When a (001) surface slab of ZnSr2Ba2 (about 13 Å thick (on the ordered crystal's own axes), with Ca for the outermost Sr) is calculated with HSE12s, the calculated band gap is 0.0 eV.

When the neutral point defect Rh_Co in Co3RhSb12 in R-3 (32-atom cell) is calculated with hybrid DFT (HSE06), the calculated widest gap near the Fermi level is 0.476 eV and the calculated gap between filled and empty levels is 0.476 eV.

We ran HISS on the (110) surface of YSc4 in I4/mmm (7.0 Å film) and found that its density of states within about 0.2 eV of the Fermi level is 1.148 states/eV per atom.

When the neutral point defect V_Nb in a sheet of NbInO3 (30-atom cell) is calculated with HISS, the calculated widest gap near the Fermi level is 2.342 eV, the calculated gap between filled and empty levels is 2.342 eV and the net spin moment of the cell is 1 μB.

We ran r²SCAN+rVV10 on the neutral point defect V_Mo (site 2 of 3) in a sheet of Mo3NbS8 (36-atom cell) and found that its work function is 6.0 eV.

When PdNi2AuIn6 in Pm is calculated with DFT-PBEsol, the reflectance at 589 nm is 59.73 %, the refractive index at 589 nm is 3.457, the extinction coefficient at 589 nm is 3.804, the refractive index at 193 nm is 0.945 and the extinction coefficient at 193 nm is 1.949.

When Ag substituting for Pd (next to 2 Ga, 8 Pd and 2 Zr) in ZrPd6Ga in P4/mmm (1 in 24) is calculated with HSE12s (remark: doubtful), the density of states within about 0.4 eV of the Fermi level is 0.160 states/eV per atom.

We ran SOGGA on Fe13Si3 in Pm-3m and found that its density of states within about 0.4 eV of the Fermi level is 0.958 states/eV per atom, its spin polarisation near the Fermi level is 14.61 % and its largest spin moment on one atom is 2.409 μB.

When Ni3FeP2 in C2/c is calculated with DFT-PBEsol (remark: doubtful: it relaxed to a cell whose proportions differ from the given one's by over 8%), the volume is 11 Å³ per atom.

When the point defect W_Pd in B20 AlPd (1 in 16) is calculated with DFT (r2SCAN), the lattice constant a is 4.879 Å, the mean distance from the doped site to its 13 nearest neighbours is 2.808 Å and the change in volume per atom is 0.894 %.

We ran DFT-PBEsol on NiSe (0001) in P6_3/m (5.6 Å film) and found that its work function is 5.0 eV.

We ran AM05 on Ba5V5O14 in P-3m1 (remark: doubtful: it includes the strain energy of another functional's geometry) and found that its energy of formation is -2.8 eV per atom.

We ran DFT-PBEsol on the neutral point defect H_i in AlSc5N6 in Cmmm (24-atom cell, from the pure elements) and found that its defect formation energy is 0.8 eV.

When the neutral point defect In_Cu (site 3 of 3) in In2Cu9Mg in C2/m (36-atom cell) is calculated with WC, the density of states within about 0.4 eV of the Fermi level is 0.358 states/eV per atom.

We ran DFT (r2SCAN) on the neutral point defect Co_Mn (next to 4 Co, 4 Ni and 4 Pt) in Ni5Pt2Co2Mn3 in Pm (24-atom cell) and found that its density of states within about 0.4 eV of the Fermi level is 0.636 states/eV per atom, its spin polarisation near the Fermi level is -48.29 %, its net spin moment of the cell is 37.35 μB and its largest spin moment on one atom is 3.787 μB.

When FeSi-type RuSi in P213 is calculated with r²SCANh, the calculated widest gap near the Fermi level is 0.865 eV and the calculated gap between filled and empty levels is 0.865 eV. Experiment gives RuSi (P213) a band gap of 0.31 eV (activated resistivity).

We ran HISS on Si7C3Ge4 in P1 and found that its density of states within about 0.4 eV of the Fermi level is 0.026 states/eV per atom.

We ran SCAN+rVV10 on ordered LiMg0.5Zn0.5N in R3m and found that its hole mass (harmonic mean over directions) is 0.506 m_e.

When Ga4Co5Cr in P4/mmm is calculated with DFT-PBEsol, the lowest optical phonon at the zone centre (negative if imaginary) is 83.24 cm⁻¹.

When the point defect Co_Fe in FeF3 in I4_1/amd (1 in 8) is calculated with DFT-PBEsol, the net spin moment of the cell is 1 μB and the largest spin moment on one atom is 3.955 μB.

We ran HSE06+D3 on a two-dimensional crystal of ZrHf2S3Se3 in P31m (2 layers) (remark: doubtful) and found that its ionization potential is 6.4 eV.

We ran DFT-PBEsol on the (010) surface of MgCdS2 in Cm (10.2 Å film) and found that its ionization potential is 6.2 eV.

We ran DFT (r2SCAN) on Al4Ni2ScCa in Amm2 and found that its volume is 17 Å³ per atom.

When the point defect Co_Mn in MnLi2Br5 in Cm (1 in 4) is calculated with r²SCAN+rVV10, the calculated widest gap near the Fermi level is 0.605 eV and the calculated gap between filled and empty levels is 0.605 eV.

When a neutral Br vacancy in a sheet of H3OBr (35-atom cell) is calculated with DFT-PBEsol, the net spin moment of the cell is 1 μB and the largest spin moment on one atom is 0.034 μB.

We ran hybrid DFT (HSE06) on the point defect Pb_Ga (site 3 of 5) in Ga5Rh3 in P-1 (1 in 20) and found that its substitution energy is 2.1 eV.

When fluorite PaO2 (110) (9.5 Å film) is calculated with r²SCAN-L, the work function is 2.1 eV.

We ran DFT-PBEsol on Sc5SiSe5 in C2/m and found that its density of states within about 0.4 eV of the Fermi level is 0.232 states/eV per atom.

We ran AM05 on the point defect In_Ni in wolframite WNiO4 (1 in 4) (remark: not the ground state) and found that its net spin moment of the cell is 5 μB and its largest spin moment on one atom is 1.378 μB.

When the (100) surface of ThRuSi3 in I4mm (8.4 Å film) is calculated with MS1, the density of states within about 0.2 eV of the Fermi level is 0.507 states/eV per atom.

When the neutral point defect Se_i in ordered Cd0.125Zn0.875Se0.125Te0.875 in P1 (32-atom cell) is calculated with evGW0@r²SCAN, the calculated widest gap near the Fermi level is 1.671 eV and the calculated gap between filled and empty levels is 1.671 eV.

We ran TM on the (001) surface of AgAl in Pmmn (9.4 Å film) and found that its calculated band gap is 0.0 eV.